[TPSS] Cd₂HgSSe₂ (Imm2, orthorhombic): volume = 29 Å³/atom
[PET-OMat-S (machine-learned potential)] PbHgSe2 (P4/mmm): lowest optical phonon at the zone centre (negative if imaginary) = -94.66 cm⁻¹
[EV93] LiCoC4O4 (P-43m): calculated band gap = 4.1 eV
[DD-RSH-CAM] C₂H₆Cd (P2₁/c, monoclinic): calculated smallest direct gap = 6.599 eV
[DFT-HSE06] GaIn₆P₇ (R3, rhombohedral): formation energy = -0.3 eV/atom
[mBJ] MgSr₂SO₆ (Fm-3m, cubic): calculated band gap = 4.0 eV
[DFT-PBEsol] Li2BaGeS3Se (Cm): formation energy = -1.3 eV/atom
[SevenNet-0+D3(BJ) (machine-learned potential)] C₉H₉ClN₂O₂ (P-1, triclinic), +2.4% biaxial strain in the (001) plane: energy relative to the unstrained cell = 0.473 meV/atom, mean in-plane stress, positive in tension = 0.329 GPa
[HSE06+BSE] Te₂O₂SeS (Pm, monoclinic), -2% biaxial strain in the (001) plane: median energy of the optical transitions = 4.279 eV
[r2SCAN+D3(BJ)] C₆H₃Cl₂NO₂ (P2₁/m, monoclinic), at 6 GPa: longest distance from O to its first shell of neighbours = 1.226 Å, change in volume = -19.97 %
[PET-OMat-S (machine-learned potential)] IrCu3Al6 (P3m1): formation energy = -0.4 eV/atom
[PET-OMat-S (machine-learned potential)] Heusler MnCo2Si (Fm-3m), -2.4% biaxial strain in the (001) plane: volume = 11 Å³/atom [experiment: unstrained MnCo2Si (Fm-3m): volume = 11.09 Å³/atom (diffraction)]
[HSE12] Pb₃PdSr (I4mm, tetragonal): volume = 29 Å³/atom
[DFT-r2SCAN] lead metaniobate (Pmma, orthorhombic), on the lattice of BaNb2O6 (remark: doubtful: two programs disagree under PBEsol): mean distance from the Pb site to its 6 nearest neighbours = 2.733 Å
[DFT-PBEsol] Sc₂N₃ (P-3m1, trigonal), on the lattice of U2N3: density of states within about 0.2 eV of the Fermi level = 1.039 states/eV per atom
[DFT-HSE06] Na2PtC6N6 (P-31m), +1.5% biaxial strain in the (0001) plane (remark: doubtful): hole mass (harmonic mean over directions) = 3.911 m_e
[DFT-PBEsol] Au₂YMg (P6₃/mmc, hexagonal): density of states within about 0.2 eV of the Fermi level = 0.621 states/eV per atom, shear modulus (Hill average) = 34.93 GPa, Young's modulus (Hill average) = 93.50 GPa, elastic constant C11 = 140.6 GPa, elastic constant C12 = 76.79 GPa, elastic constant C13 = 66.59 GPa
[PET-MAD-S 1.6+D3(BJ) (machine-learned potential)] carbon disulfide (P4₂/mnm, tetragonal) (remark: doubtful: it relaxed to a cell whose proportions differ from the given one's by over 8%): elastic constant C44 = 2.99 GPa, Poisson's ratio (Hill average) = 0.233
[DFT-PBEsol] Pt₆Te₅S (R32, rhombohedral): density of states within about 0.4 eV of the Fermi level = 0.553 states/eV per atom
[PET-MAD-S 1.6 (machine-learned potential)] AlPd₂ (P6₃/mmc, hexagonal), on the lattice of Pd2Pb: elastic constant C11 = 32.99 GPa, elastic constant C12 = 94.70 GPa, elastic constant C13 = 36.89 GPa, elastic constant C33 = 108.0 GPa, elastic constant C44 = 6.60 GPa
[rev-vdW-DF2] Ag2N2C2SO (Pm): calculated band gap = 2.0 eV
[r2SCAN+SOC] Nb₅Sb (Cmmm, orthorhombic): volume = 18 Å³/atom
[DFT-r2SCAN] Cu₃AlPt₂TaTi (Pmm2, orthorhombic), -2% biaxial strain in the (001) plane: calculated band gap = 0.0 eV
[HISS] Pd₅Pt₆Si (Cmmm, orthorhombic), on the lattice of Pt6Ni5Si: density of states within about 0.4 eV of the Fermi level = 0.656 states/eV per atom
[rMS-RPBEl] Pt₂RhFe₃ (P3m1, trigonal), on the lattice of Ru3RhPt2: density of states within about 0.2 eV of the Fermi level = 1.145 states/eV per atom, spin polarisation near the Fermi level = -25.73 %, largest spin moment on one atom = 3.008 μB
[DFT-HSE06] InCs₂I₅ (P4/mmm, tetragonal): volume = 53 Å³/atom
[DFT (LDA)] UPt (Cmcm), +3.6% biaxial strain in the (001) plane (remark: doubtful: a label or description may not fit the structure that was computed): magnetic moment = 0.2 μB/atom [experiment: unstrained UPt (CrB type, Cmcm): saturation moment per atom = 0.1 μB (approximate, magnetization)]
[DFT-PBEsol] AuCaAs (P6₃mc, hexagonal): lattice constant a = 4.385 Å, lattice constant c = 7.812 Å, density = 7.962 g/cm³, mean distance to the nearest neighbour = 2.735 Å
[HSE06+D3] Mo₂WSe₄Te₂ (P3m1, trigonal): volume = 22 Å³/atom
[DFT-PBEsol] Hf₂Te (Cmcm, orthorhombic): density of states within about 0.2 eV of the Fermi level = 0.636 states/eV per atom
[WC] Mg₂YAl (Fm-3m, cubic): volume = 22 Å³/atom
[DFT-PBEsol] GaCo₂Sc₃ (P4/mmm, tetragonal), spins alternating (110) planes: density = 5.665 g/cm³, mean distance to the nearest neighbour = 2.696 Å